Computed values

monoclinic sodium lithium gold fluoride (NaLiAu₂F₈) (space group #12), +3.6% equibiaxial strain in (001), other strain components zero
functional: SevenNet-0 (machine-learned potential)
remark: without LO-TO splitting
highest-frequency Γ mode without LO–TO splitting: 547 cm-1

trigonal strontium arsenide (Sr₃As₂) (space group #164)
functional: PET-MAD-S 1.6 (machine-learned potential)
remark: doubtful: it relaxed to a cell whose proportions differ from the given one's by over 8%; without LO-TO splitting
highest-frequency Γ mode without LO–TO splitting: 169 cm-1

η-Ti₃N₂, under 10 GPa pressure
functional: HSE12
remark: without LO-TO splitting
highest-frequency Γ mode without LO–TO splitting: 616 cm-1

rhombohedral GeSb₂Se₄ (space group #166), uniaxial strain ε = -2.25% along [0001]
functional: r2SCAN+rVV10
remark: without LO-TO splitting
highest-frequency Γ mode without LO–TO splitting: 209 cm-1

CO2 (space group P42/mnm), at 6 GPa
functional: HSE06+D3
remark: without LO-TO splitting
highest-frequency Γ mode without LO–TO splitting: 2447 cm-1
measured: CO2 (alpha-CO2 (cubic), Pa-3): highest zone-centre phonon 2344 cm⁻¹ (film, 65 K, infrared transmission spectroscopy)

tetragonal vanadium rhodium silicide (V₅RhSi₂) (space group #115)
functional: MACE-MPA-0 (machine-learned potential)
remark: without LO-TO splitting
highest-frequency Γ mode without LO–TO splitting: 351 cm-1

Zr3RuAl3Sn2 (space group P-62m)
functional: DFT (PBEsol)
remark: without LO-TO splitting
highest-frequency Γ mode without LO–TO splitting: 364 cm-1

NiSnF6 (space group R-3)
functional: DFT (PBEsol)
remark: without LO-TO splitting
highest-frequency Γ mode without LO–TO splitting: 574 cm-1

Ag2ZnGeS3Te (space group Cm), on the lattice of Ag2ZnSnS3Te
functional: MACE-MPA-0+D3(BJ) (machine-learned potential)
remark: without LO-TO splitting
highest-frequency Γ mode without LO–TO splitting: 308 cm-1

orthorhombic intermetallic CsLiAuBi (space group #40)
functional: DFT (PBEsol)
remark: without LO-TO splitting
highest-frequency Γ mode without LO–TO splitting: 277 cm-1

tetragonal intermetallic TiCo₄Al₃ (space group #139)
functional: DFT (PBEsol)
remark: without LO-TO splitting
highest-frequency Γ mode without LO–TO splitting: 386 cm-1

tetragonal intermetallic Hf₂ZrNi (space group #123)
functional: SevenNet-0 (machine-learned potential)
remark: without LO-TO splitting
highest-frequency Γ mode without LO–TO splitting: 110 cm-1

trigonal K₃H₂F (space group #164)
functional: vdW-DF-cx
remark: without LO-TO splitting
highest-frequency Γ mode without LO–TO splitting: 808 cm-1

rhombohedral vanadium iron aluminum silicide (VFe₄AlSi₂) (space group #166), under biaxial strain of -1.5% in the (101̄0) plane
functional: HSE06 hybrid DFT
remark: without LO-TO splitting
highest-frequency Γ mode without LO–TO splitting: 426 cm-1

orthorhombic SnGe₂N₄ (space group #74), under biaxial strain of +0.5% in the (010) plane
functional: DFT (PBEsol)
remark: without LO-TO splitting
highest-frequency Γ mode without LO–TO splitting: 764 cm-1

ZrSi2CGe2 (space group Imm2), +1.5% biaxial strain in the (100) plane
functional: r2SCAN meta-GGA
remark: without LO-TO splitting
highest-frequency Γ mode without LO–TO splitting: 803 cm-1

monoclinic AgSbS (space group #12)
functional: r2SCAN meta-GGA
remark: without LO-TO splitting
highest-frequency Γ mode without LO–TO splitting: 294 cm-1

monoclinic cesium thallium indium chloride (CsTlIn₂Cl₄) (space group #10)
functional: DFT (PBEsol)
remark: without LO-TO splitting
highest-frequency Γ mode without LO–TO splitting: 157 cm-1

orthorhombic intermetallic ScMo₅ (space group #65)
functional: PET-OMAD-S (machine-learned potential)
remark: without LO-TO splitting
highest-frequency Γ mode without LO–TO splitting: 284 cm-1

K2Na2SSe (space group P4mm)
functional: DFT (PBEsol)
remark: without LO-TO splitting
highest-frequency Γ mode without LO–TO splitting: 229 cm-1

211 MAX phase AlTa₂C
functional: r2SCAN meta-GGA
remark: without LO-TO splitting
highest-frequency Γ mode without LO–TO splitting: 667 cm-1

hexagonal cesium beryllium arsenide (CsBeAs) (space group #187)
functional: DFT (PBEsol)
remark: without LO-TO splitting
highest-frequency Γ mode without LO–TO splitting: 523 cm-1

Pt2Mo-type Ni₂Mo (space group #71), -4.5% equibiaxial strain in (001), other strain components zero
functional: PET-OMAD-S (machine-learned potential)
remark: without LO-TO splitting
highest-frequency Γ mode without LO–TO splitting: 316 cm-1

monoclinic CaN₂Cl₂ (space group #12), under biaxial strain of +2.4% in the (001) plane
functional: HSE06+D3
remark: without LO-TO splitting
highest-frequency Γ mode without LO–TO splitting: 2554 cm-1

tetragonal intermetallic InTiGa₂ (space group #123)
functional: PET-MAD-S 1.6 (machine-learned potential)
remark: without LO-TO splitting
highest-frequency Γ mode without LO–TO splitting: 213 cm-1

Li4In3Ga (space group P4/mmm)
functional: DFT (PBEsol)
remark: without LO-TO splitting
highest-frequency Γ mode without LO–TO splitting: 330 cm-1

Ga3AlSbAs3 (space group Pmm2)
functional: PET-OMAD-S (machine-learned potential)
remark: without LO-TO splitting
highest-frequency Γ mode without LO–TO splitting: 335 cm-1

CoPt2NiSi2 (space group R3m), +0.75% biaxial strain in the (0001) plane
functional: SevenNet-0 (machine-learned potential)
remark: doubtful: it relaxed to a cell whose proportions differ from the given one's by over 8%; without LO-TO splitting
highest-frequency Γ mode without LO–TO splitting: 340 cm-1

rhombohedral NaSbSe₂ (space group #166)
functional: DFT (PBEsol)
remark: without LO-TO splitting
highest-frequency Γ mode without LO–TO splitting: 190 cm-1

SrLu2S2H4 (space group I4/mmm), +1% uniaxial strain along [100]
functional: CHGNet 0.3.0 (machine-learned potential)
remark: without LO-TO splitting
highest-frequency Γ mode without LO–TO splitting: 1131 cm-1

tetragonal Ge₁₃C (space group #119), under biaxial strain of -1% in the (001) plane
functional: r2SCAN meta-GGA
remark: without LO-TO splitting
highest-frequency Γ mode without LO–TO splitting: 484 cm-1

rhombohedral Bi₂Sr₃Se₄Te₂ (space group #166)
functional: HSE06+D3(BJ)
remark: without LO-TO splitting
highest-frequency Γ mode without LO–TO splitting: 205 cm-1